Computed values

[r2SCAN meta-GGA] Ba3Ca3CuSb2 in P-62m: modulus of elasticity in shear = 18 GPa, Young's modulus E = 45 GPa
[DD-r²SCANH with spin-orbit coupling] InAlTeO6 in P312: calculated electronic band gap = 5.27 eV
[r²SCAN+DMFT at 600 K with a fixed double counting] YCo2Al in Pmma, double counting: fixed, kelvin: 600: magnetic-ion character at the poorer band edge in DMFT, set to 0 if gapless or if a wide band determines the gap = 0.00 %
[r2SCAN meta-GGA] Sc2PbC in P63/mmc: B0 = 94 GPa
[r2SCAN meta-GGA] La2AsN in P21/m: theoretical density = 6.11 g cm⁻³, energy relative to competing phases = 60 meV per atom, cohesion energy = 5.50 eV/atom
[r²SCAN+rVV10] SnWO4 in Pbcn: average volume per atom = 14.8 Å^3/atom [expt.: SnWO4 (Pnna): volume = 13.65 Å³/atom (diffraction)]
[r2SCAN meta-GGA] La6Rh5 in P-31c, (10-10) face: work function φ = 2.69 eV
[r²SCAN+rVV10] CsLaTe4 in P4/nbm: theoretical density = 5.51 g cm⁻³, energy relative to competing phases = -4 meV per atom, cohesion energy = 3.70 eV/atom